Computed values

compound  space group  system  experimental value  method  remark  result
zinc blende CdSe  No. 216  -  band gap = 1.7 eV (sphalerite, 300 K, direct)  evGW0  -  calculated E<sub>gap</sub> 1.8 eV
tetragonal intermetallic V<sub>4</sub>Ga<sub>3</sub>  No. 139  -  -  r²SCAN  -  volume per atom 14 A^3/atom
cubic NiHfF<sub>6</sub> (nickel hafnium fluoride)  No. 225  (01-12) facet  -  r²SCAN  may be polar  surface energy 1.4 J/m²
cubic Ba<sub>2</sub>YBiO<sub>6</sub> (barium yttrium bismuth oxide)  No. 225  (311) facet  -  r2SCAN+rVV10  -  surface energy 1.3 J/m²
Tl3TaO4  P63  (11-20) surface  -  r²SCAN  -  surface energy 0.2 J/m²
orthorhombic intermetallic Mg<sub>2</sub>Hg  No. 62  (100) facet  -  r2SCAN+rVV10  -  work function 3.7 eV
HfGeO4  I41/a  -  -  Meep, on r2SCAN+rVV10 with the gap of HSE06  -  metalens zone efficiency at 633 nm 26.5 %
cubic CaMo<sub>2</sub>O<sub>4</sub> (calcium molybdenum oxide)  No. 227  -  -  r2SCAN+U  -  frequency of the softest optical mode at the Brillouin-zone center 132 1/cm
rhombohedral InPF<sub>6</sub>  No. 148  (3-2-12) facet  -  r2SCAN+rVV10  -  surface energy 0.2 J/m²
monoclinic Sc<sub>2</sub>Hf<sub>3</sub>N<sub>4</sub> (scandium hafnium nitride)  No. 12  -  -  r2SCAN, with independent particles  -  imaginary refractive index k of the film at 365 nm 1.62; thin-film refractive index (n) at λ = 365 nm 1.50
tetragonal intermetallic OsGa<sub>3</sub>  No. 136  -  -  fully quasi-harmonic phonons in HSE06 (with r2SCAN's k-mesh correction)  -  directionally averaged coefficient of linear thermal expansion at 300 K from HSE06 within the full quasiharmonic approximation 5.7 ×10⁻⁶ K⁻¹
La3Mg7Tl4  Immm  -  -  r²SCAN  -  total magnetic moment per atom 0.0 μB/atom
orthorhombic Na<sub>2</sub>PdSe<sub>2</sub> (sodium palladium selenide)  No. 36  -  -  HSE06+D3  -  enthalpy of formation -1.0 eV atom⁻¹
orthorhombic intermetallic LaAg<sub>10</sub>Al<sub>2</sub>  No. 69  -  -  r²SCAN  -  volume per atom 19 A^3/atom
LaBO3  Pnma  (211) surface  -  r2SCAN+rVV10  -  surface energy 1.1 J/m²
tetragonal ZnNdSbO  No. 129  temperature: 300, grain: 20  -  Boltzmann equation in the hybrid HSE06  -  mean phonon thermal conductivity at 300 K from Boltzmann transport with the HSE06 hybrid functional 3.31 W m-1 K-1; LTC in the most thermally resistive direction at 300 K from the phonon Boltzmann equation at the HSE06 level 2.05 W m-1 K-1; anisotropy factor κ<sub>lat</sub>(max)/κ<sub>lat</sub>(min) at T = 300 K from the BTE with the HSE06 hybrid functional 1.93; mean relative phonon linewidth at 300 K (BTE, HSE06) 2.50 %; relative coherence contribution to the lattice thermal conductivity at 300 K (BTE, HSE06) 4.00 %; average lattice thermal conductivity at 300 K for a grain size of 20 nm (BTE, HSE06) 1.82 W m-1 K-1
tetragonal ScB<sub>4</sub> (scandium boride)  No. 127  -  -  r²SCAN  -  K<sub>0</sub> 183 GPa
Sm2(CN2)3  C2/m  -  -  optB86b-vdW  4f moments left out  total magnetic moment per atom 0.0 μB/atom
monoclinic CaIn<sub>2</sub>F<sub>8</sub> (calcium indium fluoride)  No. 12  -  -  BSE on r2SCAN  -  F K-edge linear dichroism 2.25 Mb; energy of the first F K-edge peak below the conduction band minimum (BSE) 1.3 eV
monoclinic intermetallic MnIr<sub>5</sub>  No. 10  -  -  r²SCAN  -  hyperbolic bandwidth 0.00 eV; chroma in the L*a*b* color space 1; lightness index L* 87; a* (+ red, − green) 1; b* 1; minimum plasma frequency over polarization directions 3.83 eV
hexagonal TiVB<sub>4</sub> (titanium vanadium boride)  No. 191  -  -  r²SCAN  -  crystal density 4.84 g/cc; signed distance to the hull of all other phases (positive above) 4 meV/atom; cohesive energy 6.63 eV atom⁻¹; N(E<sub>F</sub>) 0.31 per eV per atom
tetragonal Ni<sub>2</sub>B (nickel boride)  No. 140  -  volume = 8.82 Å³/atom (diffraction)  r²SCAN  -  volume per atom 9 A^3/atom
TlIn5S6  P21/m  -  -  AMSET without the carriers' screening of phonons (r2SCAN's bands fitted to HSE06's, with spin-orbit coupling)  -  AMSET-calculated electron mobility μ<sub>e</sub> at 900 K 5 cm²/(V s); AMSET-calculated power factor (PF) at 900 K, maximised over electron concentration 3.9 μW/(cm K²); Seebeck coefficient calculated with AMSET at 900 K and an electron concentration of 10¹⁹ cm⁻³ -402 uV/K; ZT at optimal n-type doping (T = 900 K, assumed κ<sub>L</sub>) 0.27; electron mobility μ<sub>e</sub> at 900 K along the second-highest-mobility axis (AMSET) 4 cm²/(V s); Fröhlich scattering rate for electrons in the pristine material at 900 K 504.1 per ps
zinc-blende AlAs  F-43m  carriers: electrons, per-atom: 0.05  -  r²SCAN  -  superconducting critical temperature T<sub>c</sub> with 0.05 added electrons per atom in r2SCAN 0.0 K; anisotropic T<sub>c</sub> at a doping of 0.05 electrons per atom (r2SCAN) 0.0 K; λ (r2SCAN, electron doping of 0.05 e/atom) 0.204; ω<sub>log</sub> (r2SCAN, electron doping of 0.05 e/atom) 23.4 meV
rhombohedral Ni<sub>2</sub>CdTeO<sub>6</sub>  No. 146  -  -  r2SCAN+U  -  maximum longitudinal piezoelectric strain coefficient 4.2 pC/N; highest longitudinal piezoelectric stress constant 0.53 C m⁻²; maximum effective transverse piezoelectric coefficient e<sub>31</sub>,f 0.67 C m⁻²; piezoelectric d coefficient for hydrostatic loading 0.9 pC/N; lowest eigenvalue of the piezoelectric strain tensor d<sub>3jk</sub> (field along polar axis 3) -0.83 pC/N; maximum shear piezoelectric coefficient 7.9 pC/N
rhombohedral Pm<sub>2</sub>SCl<sub>2</sub>  No. 166  -  -  rev-vdW-DF2  -  crystal density 5.09 g/cc; signed distance to the hull of all other phases (positive above) -20 meV/atom; N(E<sub>F</sub>) 0.34 per eV per atom
monoclinic Pb<sub>3</sub>GeO<sub>5</sub>  No. 4  -  -  r2SCAN+rVV10 with the gap of HSE06, with independent particles  -  imaginary refractive index k of the film at 248 nm 0.99; thin-film refractive index (n) at λ = 248 nm 2.94
monoclinic Li<sub>5</sub>Ni<sub>5</sub>Sn<sub>2</sub>O<sub>12</sub> (lithium nickel tin oxide)  No. 5  -  -  HSE06, on the structure from r2SCAN+U, of the electrons alone, at long wavelengths  -  birefringence Δn 0.238; n 2.143
tetragonal intermetallic SrIrIn<sub>5</sub>  No. 123  -  -  Meep, on r2SCAN  -  ER of the wire-grid polarizer (WGP) at 193 nm 12.3 dB; transmittance of the wire-grid polariser at a wavelength of 193 nm 26 %
tetragonal CuBa<sub>2</sub>TeO<sub>6</sub>  No. 139  -  -  derived from displacements and Berry phases for the dielectric response (r2SCAN+U)  -  lowest polar phonon frequency 128 1/cm
delafossite CuFeO2  R-3m  -  -  r2SCAN+U  -  percentage of the positive CTE contribution offset by negative-Grüneisen modes at 300 K (r2SCAN+U) 5 %; α<sub>V</sub>/3 (r2SCAN+U, full QHA, 300 K) 6.0 ×10⁻⁶ K⁻¹; E·⟨α<sub>L</sub>⟩² (⟨α<sub>L</sub>⟩ from r²SCAN+U at T = 300 K) 4.64 J/(m³ K²)
orthorhombic Pr<sub>2</sub>Zn<sub>3</sub>Ge<sub>6</sub> (praseodymium zinc germanide)  No. 63  -  -  r²SCAN  -  hyperbolic bandwidth 0.00 eV; chroma in the L*a*b* color space 3; lightness index L* 79; a* (+ red, − green) 0.00; b* -3; minimum plasma frequency over polarization directions 1.73 eV